SrAu₂AgGe (space group #44) was studied in BEEF-vdW, where its electronic density of states near the Fermi level (within about 0.2 eV) equals 0.448 states/eV per atom. Within LAK, ordered Ba₀.₅Sr₀.₂₅Ca₀.₂₅ (space group #216) (remark: doubtful) is found to have an average Fermi velocity of 2.134 10⁵ m/s. Within DFT-LDA, ZrNi₂Si₂ (space group #139) is found to have an average volume per atom of 13.2 Å3/atom. In the lab, it shows a volume of 13.61 Å³/atom (diffraction). Within HSE06 hybrid DFT, ordered Cd₀.₂₅Hg₀.₇₅S (space group #215) is found to have a calculated E_gap of 0.78 eV. Within r2SCAN meta-GGA, Sc₄La₃BiO₁₂ (space group #1) ((001) plane strained biaxially by -1%) is found to have a static dielectric constant κ of 45.4. AgBi₃S₆ (space group #2) was studied in r2SCAN meta-GGA (remark: doubtful: differences from other cells or methods may come from unequal k-meshes, smearings or other settings), where its wavenumber of the lowest-lying optical phonon at the Brillouin zone centre (negative if imaginary) equals 31.00 cm⁻¹. rock-salt gallium antimonide was studied in r2SCAN meta-GGA (remark: without LO-TO splitting), where its ω_max(Γ) equals 113 cm⁻¹. Measurements on GaSb (zinc blende, F-43m) find a highest zone-centre phonon of 225.6 cm⁻¹ (Raman scattering). AgZnPO4 (space group I-4) was studied in MS0 (remark: doubtful), where its mh* (harmonic average over directions) equals 4.385 m_e. MgCd₂Sn (space group #123) (same cell size and shape as MgAg₂Sn) was studied in HSE06 hybrid DFT, where its calculated E_gap equals 0.00 eV. SnPb5S2Se4 (space group C2/m) was studied in DFT (PBEsol), where its crystallographic density Dx equals 7.822 g/cm3, its average nearest-neighbor distance equals 2.966 Å, its unit-cell parameter a equals 7.373 Å, its b equals 12.74 Å, its lattice constant c equals 7.362 Å and its β angle of the conventional unit cell equals 109.6 degrees. Within DFT (PBEsol), Y₄SbS₃ (space group #65) (remark: without LO-TO splitting) is found to have an ω_max(Γ) of 319 cm⁻¹. Within DFT (PBEsol), SnCSi6 (space group P-42m) (remark: without LO-TO splitting) is found to have an ω_max(Γ) of 570 cm⁻¹. Mg2BiAsP2 (space group P1) was studied in SCAN+rVV10, where its me* equals 0.14 m_e. BaLa₃Pd (space group #221) was studied in DFT (PBEsol), where its bulk modulus B equals 34 GPa. ScTi (space group #164) (SL with (m, n) = (2, 2)) was studied in DFT-LDA, where its electronic density of states near the Fermi level (within about 0.4 eV) equals 1.422 states/eV per atom and its largest atomic spin magnetic moment equals 0.000 μ_B. Within WC, BeGaAlSe₄ (space group #82) ((001)-plane biaxial strain: +1.6%, cell clamped out of plane) is found to have an elastic strain energy of 3.538 meV atom⁻¹ and an average in-plane stress (tensile positive) of 1.678 GPa. Fe₂Co₃Si (space group #164) was studied in HSEsol, where its electronic density of states near the Fermi level (within about 0.2 eV) equals 0.111 states/eV per atom, its spin polarization near the Fermi level equals 100 %, its Voigt–Reuss–Hill shear modulus equals 130.2 GPa, its isotropic Young's modulus in the Voigt–Reuss–Hill (VRH) scheme equals 327.7 GPa, its elastic stiffness constant C11 equals 419.7 GPa and its elastic stiffness constant C12 equals 137.3 GPa. LiHfPtGa (space group #216) was studied in DFT-LDA, where its me* equals 1.84 m_e. Within HSE06 hybrid DFT, IrPdCuGa (space group #216) (10 GPa) is found to have a calculated E_gap of 0.00 eV. Ag₂Cu₂TiTe₄ (space group #121) ((001)-plane biaxial strain: +1.5%, cell clamped out of plane) was studied in DFT (PBEsol) (remark: without LO-TO splitting), where its ω_max(Γ) equals 267 cm⁻¹. Zn₂OS (space group #122) was studied in MACE-MPA-0+D3(BJ) (machine-learned potential), where its Voigt–Reuss–Hill shear modulus equals 32.32 GPa, its isotropic Young's modulus in the Voigt–Reuss–Hill (VRH) scheme equals 86.98 GPa, its elastic stiffness constant C11 equals 117.0 GPa, its elastic stiffness constant C12 equals 80.09 GPa, its elastic stiffness constant C13 equals 83.40 GPa and its elastic stiffness constant C33 equals 117.2 GPa. ordered Ga₀.₈₇₅Al₀.₁₂₅As₀.₈₇₅P₀.₁₂₅ (space group #160) was studied in DFT (PBEsol), where its mh* (harmonic average over directions) equals 0.109 m_e, its Voigt–Reuss–Hill shear modulus equals 43.78 GPa, its isotropic Young's modulus in the Voigt–Reuss–Hill (VRH) scheme equals 109.0 GPa, its elastic stiffness constant C11 equals 137.3 GPa and its elastic stiffness constant C12 equals 42.33 GPa. Within PET-MAD-S 1.6 (machine-learned potential), Ga₅AgS₈ (space group #216) (remark: without LO-TO splitting) is found to have an ω_max(Γ) of 431 cm⁻¹. CoSb3 (space group Im-3) (at 0.5 GPa) was studied in DFT-LDA, where its average volume per atom equals 22.4 Å3/atom. Experimentally, CoSb3 (Im-3) at ambient pressure has a volume of 23.69 Å³/atom (diffraction). Zn₇Se₂S₄Te (space group #8) was studied in HSE06 hybrid DFT, where its average distance between Se and its 4 nearest neighbours equals 2.460 Å and its average distance between S and its 4 nearest neighbours equals 2.372 Å. Within HSE06 hybrid DFT, ZrCu₃S₄ (space group #215) is found to have an average volume per atom of 22.5 Å3/atom. Within TASK, LaGaSe₂ (space group #166) is found to have a calculated E_gap of 2.15 eV. Within DFT (PBEsol), K₂AgI₂Br (space group #71) (remark: without LO-TO splitting) is found to have an ω_max(Γ) of 135 cm⁻¹. CdAg₂SnS₄ (space group #82) was studied in HSE06 hybrid DFT, where its average volume per atom equals 24.9 Å3/atom. BaSrB₂Se₅ (space group #1) was studied in DFT (PBEsol), where its mh* (harmonic average over directions) equals 0.757 m_e, its Voigt–Reuss–Hill shear modulus equals 6.82 GPa, its isotropic Young's modulus in the Voigt–Reuss–Hill (VRH) scheme equals 17.97 GPa, its Poisson's ratio (Voigt–Reuss–Hill average) equals 0.317 and its polycrystalline longitudinal sound velocity equals 2.507 km s⁻¹. NaBaScWO₆ (space group #216) was studied in vdW-DF2, where its Poisson's ratio (Voigt–Reuss–Hill average) equals 0.265, its polycrystalline longitudinal sound velocity equals 6.506 km s⁻¹, its speed of sound (shear waves, polycrystal) equals 3.681 km s⁻¹ and its Debye temperature ΘD from the average sound velocity equals 506.4 K. Cu₂POF₅ (space group #44) was studied in SevenNet-0 (machine-learned potential) (remark: without LO-TO splitting), where its ω_max(Γ) equals 813 cm⁻¹.